First-principles data

| Formula | Space group | System | measured | Functional | Remark | Theoretical smallest direct gap [eV] |
|---|---|---|---|---|---|---|
| CdBrI | P3m1 | - | - | PBE+D3 | - | 2.182 |
| Cd₂SeTe | P3m1, no. 156 | (112̄0) surface plane, 11.1 Å thick | - | DFT (PBEsol) | - | 1.266 |
| TiGeO₄ | Cmmm, no. 65 | (010) surface plane, 6.4 Å thick | - | r2SCAN meta-GGA | - | 2.249 |
| Al₂CS | R3m, no. 160 | (112̄0) surface plane, 8.6 Å thick | - | PBE0@PBE | - | 2.315 |
| strontium magnesium tungstate | I4/m, no. 87 | - | band gap 3.6 eV (powder, diffuse reflectance) | DFT-LDA | - | 2.932 |
| NaAlAsI | Fmmm, no. 69 | (110) surface plane, 11.7 Å thick | - | DFT (PBE) | - | 0.741 |
| germanium(II) telluride | - | (101̄0)-oriented slab, thickness of about 7 Å, with substitution of the outermost Te by S | - | DFT (PBE) | - | 0.161 |
| Sr₂TiSnO₆ | I4/m, no. 87 | (100) surface plane, 5.6 Å thick | - | HSEsol | - | 4.621 |
| rhombohedral bismuth triselenide | R3̄m, no. 166 | - | band gap 0.27 eV (tetradymite, 298 K) | DFT-LDA | doubtful: the gap is so narrow that the bands may be crossed or inverted | 0.036 |
| platinum disulphide | P3̄m1, no. 164 | atomically thin sheet, thickness 1 layer | - | HSE06 hybrid DFT | - | 2.869 |
| In₂GaSb₂As | Imm2, no. 44 | (100) surface plane, 8.8 Å thick | - | HSEsol | - | 1.377 |
| α-Bi2O3 | P21/c | - | Bi2O3 (β, tetragonal, P-421c): band gap 2.58 eV | r2SCAN meta-GGA | - | 2.915 |
| BiSbS₃ | R3m, no. 160 | atomically thin sheet, 3L | - | HSE06@PBE | - | 0.958 |
| orthorhombic tridymite (silicon(IV) oxide) | C222₁, no. 20 | (110) surface plane, 13.1 Å thick | bulk SiO2 (P42/mnm): optical gap 8.75 eV (single crystal, 290 K, optical absorption threshold) | HSE06@PBE | - | 3.655 |
| CdMgCl4 | C2/m | sheet, 1 layer | - | PBEsol+D3(BJ) | - | 4.342 |
| AlAs | - | (110) film, about 14 Å thick, with P for the outermost As | - | revTPSS | - | 1.381 |